First-principles data

Sr2ZrPbO6 (space group Fm-3m) was studied in PBEsol, where its bulk modulus equals 146 GPa.
Within PET-OMAD-S (machine-learned potential), Ba2ZnTeO6 (space group Fm-3m, No. 225) (-1% biaxial strain in the (001) plane) is found to have an energy relative to the unstrained cell of 1.567 meV/atom and a mean in-plane stress, positive in tension of -1.899 GPa.
Within r2SCAN, Mg2Cr2Ta2O9 (space group C2/c, No. 15) is found to have a net magnetic moment of 0.53 μB per atom.
Pt3S2Se4 (space group Cm) (-1% uniaxial strain along [001]) was studied in GFN1-xTB (tight binding) (remark: doubtful: it relaxed to a cell whose proportions differ from the given one's by over 8%), where its calculated band gap equals 0.00 eV.
Within r2SCAN, a 2D sheet of vanadium(III) chloride (VCl3) is found to have an ionization potential of 6.45 eV.
Within AM05, cubic aluminum nitride (space group F-43m, No. 216) is found to have a volume of 10.5 Å³ per atom. In the lab, AlN (P63mc) shows a volume of 10.43 Å³/atom (diffraction).
VIr2NbO8 (space group Pm) was studied in PBE+U (remark: doubtful: the average over energy may be far from the value at the Fermi level itself, and can even change the other way), where its density of states within about 0.4 eV of the Fermi level equals 0.329 states/eV per atom.
Within HSE06, Ba3In2O6 (space group I4/mmm, No. 139) (+2.4% uniaxial strain along [001]) is found to have a calculated band gap of 2.32 eV. In the lab, unstrained Ba3In2O6 (tetragonal, I4/mmm) shows a band gap of 2.8 eV (powder).
Ge2SSe (space group Pmn21, No. 31) (+1.2% biaxial strain in the (010) plane) was studied in rev-vdW-DF2, where its volume equals 22.7 Å³ per atom.
Within PET-OMat-S (machine-learned potential), HfWN2 (space group P-6m2, No. 187) (remark: without LO-TO splitting) is found to have a highest zone-center phonon frequency of 578 cm⁻¹.
Within PBE0, ScInN2 (space group R-3m, No. 166) is found to have a calculated band gap of 3.85 eV.
Ga6Se7 (space group P21/m, No. 11) (+0.5% biaxial strain in the (001) plane) was studied in PBEsol, where its energy relative to the unstrained cell equals 0.254 meV/atom and its mean in-plane stress, positive in tension equals 0.491 GPa.
Within LAK, SrAl2PbO6 (space group P4/mmm) (at 1.5 GPa) is found to have a density of states within about 0.2 eV of the Fermi level of 0.490 states/eV per atom.
HfMoN (space group Pm, No. 6) was studied in PBEsol, where its density of states within about 0.4 eV of the Fermi level equals 0.488 states/eV per atom.
Within PET-OMat-S (machine-learned potential), Fe3CoPtNi (space group P3m1, No. 156) (-1.5% biaxial strain in the (0001) plane) is found to have an energy relative to the unstrained cell of 6.230 meV/atom and a mean in-plane stress, positive in tension of -5.586 GPa.
Within PBEsol, CoCuSn2 (space group P-6m2, No. 187) (-3% uniaxial strain along [11-20]) is found to have a calculated band gap of 0.00 eV.
A 2D sheet of HfSnS4 was studied in PBE, where its ionization potential equals 6.61 eV.
Within PBE, Li6GeWS8 (space group P-42m, No. 111) is found to have a volume of 27.5 Å³ per atom.
Within LDA, TaCo7 (space group P4/mmm, No. 123) is found to have a density of states within about 0.2 eV of the Fermi level of 1.049 states/eV per atom, a spin polarisation near the Fermi level of -62.98 % and a largest spin moment on one atom of 1.843 μB.
Within SevenNet-l3i5 (machine-learned potential), HfTi3Si4 (space group Pmmm, No. 47) (+4.5% biaxial strain in the (001) plane, other dimensions held) is found to have an energy relative to the unstrained cell of 41.35 meV/atom and a mean in-plane stress, positive in tension of 8.850 GPa.
Ge2SiN4 (space group P21/m, No. 11) (+3% uniaxial strain along [001]) was studied in PBE (remark: doubtful), where its hole mass (harmonic mean over directions) equals 1.619 m_e and its energy relative to the unstrained cell equals 7.780 meV/atom.
ZrNbTa2Si4 (space group Pmmm, No. 47) was studied in PBEsol, where its lattice constant a equals 3.607 Å, its lattice constant b equals 4.665 Å, its lattice constant c equals 7.566 Å, its density equals 8.586 g/cm³, its mean distance to the nearest neighbour equals 2.602 Å and its shortest distance from Si to its first shell of neighbours equals 2.579 Å.
Mg2CdZnO4 (space group P3m1, No. 156) (at 1.5 GPa) was studied in LDA (remark: without LO-TO splitting), where its highest zone-center phonon frequency equals 652 cm⁻¹.
Within LDA (VWN), C15 LuFe2 (no spin) is found to have a calculated band gap of 0.00 eV.